crystal, symmetry, case, theory, computed least direct gap [eV], observed
Hg₃AsS₄Br, P6₃mc, geometry: r2SCAN, G0W0 from HSE06, 3.16, -
zinc-blende InAs, -, -, HSEsol, 0.41, "band gap 0.36 eV (cubic, 300 K)"
Sr₂SnSe₅, P2₁2₁2, -, PBE+D3, 0.96, -
CsCuS₆, P-1, -, optB88-vdW, 0.95, band gap 2.2 eV
KAg₂PS₄, I-42m, geometry: r2SCAN, LAK, 2.29, -
Zn₃P₂S₈, P-4n2, geometry: r2SCAN, mTASK, 3.78, band gap 3.12 eV (optical)
CsTa₃O₆(SeO₃)₂, P-3m1, geometry: r2SCAN, "G0W0 from r²SCAN, plus r²SCAN's shift by spin-orbit coupling", 4.65, -
K₃Nb₂AsSe₁₁, Cc, after r2SCAN+rVV10 structural relaxation, G0W0 from HSE06, 2.56, -